r2SCAN meta-GGA run on Rb4SSe (P4/mmm) finished: calculated lowest direct bandgap = 2.264 eV
HSE06 hybrid DFT run on potassium gold oxide KAuO2 (Cmcm, No. 63) finished: calculated lowest direct bandgap = 3.861 eV
r²SCAN+D3(BJ) run on 6H-PbI2, nanosheet, 1L finished: calculated lowest direct bandgap = 3.310 eV [measured: PbI2 (R-3m): band gap = 2.8 eV (film, 2 layers, scanning tunnelling spectroscopy)]
DFT (PBEsol) run on Cd3Hg2S3Se2 (C2, No. 5), (100) slab, 18.8 Å thick finished: calculated lowest direct bandgap = 0.721 eV
HSE06 hybrid DFT run on Sc4TiO4Se4 (C2/m, No. 12), (100) slab, 13.1 Å thick (remark: doubtful) finished: calculated lowest direct bandgap = 0.221 eV
DFT (PBEsol) run on scandium tantalum oxide ScTaO4 (P21, No. 4) finished: calculated lowest direct bandgap = 3.156 eV
HISS run on potassium magnesium cadmium arsenide KMg2Cd2As3 (R-3m, No. 166), (11-20) slab, 4.4 Å thick finished: calculated lowest direct bandgap = 2.133 eV
HSE06 hybrid DFT run on calcium aluminum bismuth oxide Ca2AlBiO6 (P21/c, No. 14), (010) slab, 8.4 Å thick finished: calculated lowest direct bandgap = 1.964 eV
HISS run on potassium cadmium tin sulfide K2CdSnS4 (I-4, No. 82), (100) slab, 10.9 Å thick finished: calculated lowest direct bandgap = 3.383 eV
HISS run on KNaMoO2F4 (P4/nmm, No. 129), (100) slab, 6.0 Å thick finished: calculated lowest direct bandgap = 5.035 eV
HSE12+SOC run on ZrAuGa, (110) film, about 13 Å thick (remark: doubtful: the gap is so narrow that the bands may be crossed or inverted) finished: calculated lowest direct bandgap = 0.291 eV
HSEsol run on lead tin telluride Pb4SnTe5 (I4/mmm, No. 139), (100) slab, 9.1 Å thick finished: calculated lowest direct bandgap = 1.088 eV [measured: Pb0.8Sn0.2Te (alloy, Fm-3m): band gap = 0.21 eV (300 K, p-type, electrolyte contact, near-surface region, capacitance-voltage extrapolation)]
HSE06 hybrid DFT run on Ba2SeTe (R-3m), (11-20) surface, 14.3 Å film finished: calculated lowest direct bandgap = 2.399 eV
HISS run on Cs2PbSbH (P21/m, No. 11) finished: calculated lowest direct bandgap = 0.863 eV
HSE06 hybrid DFT run on RbLiPdF6 (P312), (11-20) surface, 7.9 Å film finished: calculated lowest direct bandgap = 0.851 eV
HSE06+D3 run on TeSe2 (R-3m, No. 166), nanosheet, 3 layers thick finished: calculated lowest direct bandgap = 1.005 eV
r²SCAN+D3(BJ) run on titanium tin sulfide TiSn3S8 (P2/m, No. 10), nanosheet, 1L finished: calculated lowest direct bandgap = 1.269 eV
r2SCAN meta-GGA run on InBP2 (P3m1, No. 156), (11-20) slab, 7.2 Å thick finished: calculated lowest direct bandgap = 1.253 eV
r2SCAN meta-GGA run on LiCdBO3 (P-1, No. 2), (001) slab, 5.5 Å thick finished: calculated lowest direct bandgap = 3.827 eV
r2SCAN meta-GGA run on BaAg2GeS4 (I222, No. 23), (001) slab, 11.9 Å thick finished: calculated lowest direct bandgap = 1.591 eV
HSE06 hybrid DFT run on La3NPBi (P21/m, No. 11), (010) slab, 6.5 Å thick finished: calculated lowest direct bandgap = 0.348 eV
r2SCAN meta-GGA run on TlCO2H (Pnna, No. 52), (001) slab, 11.7 Å thick finished: calculated lowest direct bandgap = 3.362 eV
vdW-DF-C09 run on intermetallic CsSnBi (P63mc, No. 186), (11-20) slab, 9.2 Å thick finished: calculated lowest direct bandgap = 0.544 eV
DFT (PBEsol) run on LuCuO3 (Pnma) finished: calculated lowest direct bandgap = 0.291 eV